First-principles data

1. Al<sub>2</sub>PAs (R-3m): SevenNet-l3i5 (machine-learned potential) average volume per atom 17.3 Å^3/atom
2. Ga<sub>3</sub>AlO<sub>6</sub> (Cm), (010) biaxial strain, ε = +2%: DFT-PBEsol length of lattice vector a 12.39 angstrom, lattice constant b 2.976 angstrom, cell parameter along the c axis 5.892 angstrom, ρ 5.231 g/cm^3, average nearest-neighbor distance ⟨d<sub>NN</sub>⟩ 1.876 angstrom, shortest center-to-vertex distance in the O coordination polyhedron 1.844 angstrom
3. Al<sub>2</sub>Ti<sub>4</sub>CN (P-3m1), (0001) biaxial strain, ε = +2.25%: DFT-PBEsol average volume per atom 13.7 Å^3/atom
4. ε-TaN (P-62m), (10-10) biaxial strain, ε = -0.75%: DFT-r2SCAN average volume per atom 11.3 Å^3/atom; vs experiment: unstrained TaN (P-62m): volume 11.34 Å³/atom (diffraction)
5. rock-salt GaN (Fm-3m): r2SCAN+D3(BJ) (remark: doubtful: it includes the strain energy of another functional's geometry) total energy per atom referenced to the wurtzite (B4) structure 387.6 meV per atom
6. In<sub>3</sub>P<sub>2</sub>As (Pmm2): PET-OMat-S+D3(BJ) (machine-learned potential) average volume per atom 26.5 Å^3/atom
7. PdTaNbS6, sheet, +4% biaxial strain in its plane: optB86b-vdW E<sub>vac</sub> − E<sub>F</sub> 5.79 eV
8. VMnAsSb (P3m1), P = 6 GPa: DFT-PBEsol magnetization M 0.75 μB/atom
9. CuLi<sub>2</sub>TeS<sub>3</sub>I (Cm), (010) biaxial strain, ε = +1%: PET-OMat-S (machine-learned potential) strain energy per atom 0.816 meV per atom, average in-plane stress (tensile positive) 0.519 GPa
10. Bi<sub>2</sub>Zn<sub>4</sub>Na (R-3m): MACE-MPA-0 (machine-learned potential) lowest ω<sub>opt</sub>(Γ) (< 0 if imaginary) 12.67 1/cm
11. ThCs<sub>2</sub>F<sub>6</sub> (P-62m): DFT-r2SCAN elastic stiffness coefficient c<sub>33</sub> 117.1 GPa, elastic stiffness coefficient c<sub>44</sub> 13.74 GPa, VRH Poisson's ratio 0.322, aggregate compressional wave velocity V<sub>P</sub> 3.451 km s⁻¹, shear sound speed (polycrystalline) 1.770 km s⁻¹, elastic Debye temperature θ<sub>D</sub> 219.8 K
12. GeHf<sub>2</sub>O<sub>6</sub> (C222): DFT (LDA) (remark: doubtful) hole effective mass (harmonic mean over directions) 2.679 m₀
13. AuPtEu<sub>2</sub> (Fm-3m), (001) biaxial strain, ε = +1.2%: DFT-PBEsol average electron speed at the Fermi level 2.189 10⁵ m/s, maximum spin magnetic moment on a single atom 6.518 μ_B, strain energy per atom 1.366 meV per atom, average in-plane stress (tensile positive) 1.075 GPa
14. CdMnBa<sub>2</sub>O<sub>4</sub> (P4/mmm), (001) biaxial strain, ε = +2.4%: DFT-PBEsol magnetization M 0.00 μB/atom
15. SnZrBa<sub>2</sub>O<sub>6</sub> (P4/mmm), (001) biaxial strain, ε = +1%: PET-OMat-S+D3(BJ) (machine-learned potential) lowest ω<sub>opt</sub>(Γ) (< 0 if imaginary) 84.00 1/cm
16. Mg<sub>2</sub>SrSb<sub>2</sub> (P-3m1): DFT-r2SCAN average volume per atom 30.4 Å^3/atom; vs experiment: volume 29.96 Å³/atom (diffraction)